scandium indium nitride (ScInN2) in R-3m by DFT (r2SCAN) → average volume per atom 12 A^3/atom
Pb4Mg4S7Se in Cm by PET-OMat-S (machine-learned potential) → average volume per atom 28 A^3/atom
double perovskite Ba2ScNbO6 by DFT (PBE) → average volume per atom 14 A^3/atom
monoclinic gallium sesquioxide, (001)-plane biaxial strain: -1.2% by GFN1-xTB (tight binding) → average volume per atom 11 A^3/atom; vs lab value: unstrained Ga2O3 (C2/m): volume 10.44 Å³/atom (273 K, diffraction)
vanadium bismuth iron oxide (VBi2FeO6) in C2/c by PBE+U → average volume per atom 13 A^3/atom
Al3In2P3Sb2 in Cm by DFT (PBE) → average volume per atom 27 A^3/atom
CdSnP2 (cadmium tin diphosphide) in R3m, +0.75% strain applied along the [0001] axis by PET-OMAD-S (machine-learned potential) → average volume per atom 25 A^3/atom
Ta-Mo-W compound TaMoW2 in Pmmm by PET-MAD-S 1.6 (machine-learned potential) → average volume per atom 16 A^3/atom
SnSSe in R3m, -1.6% strain applied along the [1-100] axis by DFT (PBE) → average volume per atom 27 A^3/atom
BaSn2 in P-3m1 by PET-OMat-S (machine-learned potential) → average volume per atom 37 A^3/atom; vs lab value: volume 34.65 Å³/atom (293 K, diffraction)
Nb2CSi in R-3m, under 15 GPa by DFT (r2SCAN) → average volume per atom 13 A^3/atom
Sc4GaN5 in R-3m by DFT (LDA) → average volume per atom 11 A^3/atom
B4Al2P5As in Pmm2 by DFT (PBEsol) → average volume per atom 15 A^3/atom
Ga4Sb3As in P-43m by SevenNet-l3i5 (machine-learned potential) → average volume per atom 28 A^3/atom
K2ZnSiSe4 in I-4 by PET-MAD-S 1.6 (machine-learned potential) → average volume per atom 28 A^3/atom
ZrTiSiGe in Pm, (001)-plane biaxial strain: -1.5% by PET-OMAD-S (machine-learned potential) → average volume per atom 16 A^3/atom
CdS (cadmium monosulfide) in P6_3mc, (10-10)-plane biaxial strain: +0.5% by Stillinger-Weber (force field) → average volume per atom 25 A^3/atom; vs lab value: unstrained CdS (F-43m): volume 24.81 Å³/atom (diffraction)
zinc mercury iodide (ZnHgI4) in P-4m2, -1.6% strain applied along the [100] axis by r²SCAN+rVV10 → average volume per atom 38 A^3/atom
27R-carborundum in R3m, +4.5% strain applied along the [0001] axis by MEAM (force field) → average volume per atom 11 A^3/atom; vs lab value: unstrained SiC (27-layer polytype, R3m): volume 10.34 Å³/atom (diffraction)
In4ScAlN6 in P3m1 by DFT (PBEsol) → average volume per atom 14 A^3/atom
Ti2CN in R-3m, +1.5% strain applied along the [1-100] axis by PET-MAD-S 1.6 (machine-learned potential) → average volume per atom 10 A^3/atom
iridium palladium nickel germanide (IrPd2NiGe2) in P-4m2, -0.8% strain applied along the [001] axis by PET-MAD-S 1.6 (machine-learned potential) → average volume per atom 14 A^3/atom
Cu3Au-type PtNi3 by TPSS → average volume per atom 12 A^3/atom
wurtzite GeC in P63mc by r²SCAN+D3(BJ) → average volume per atom 12 A^3/atom